Computed values

rutile VO2, at 6 GPa by PET-OMat-S (machine-learned potential) (remark: doubtful: it relaxed to a cell whose proportions differ from the given one's by over 8%) => volume 10.0 Å³ per atom [experiment: VO2 (P42/mnm) at ambient pressure: volume = 9.77 Å³/atom (diffraction)]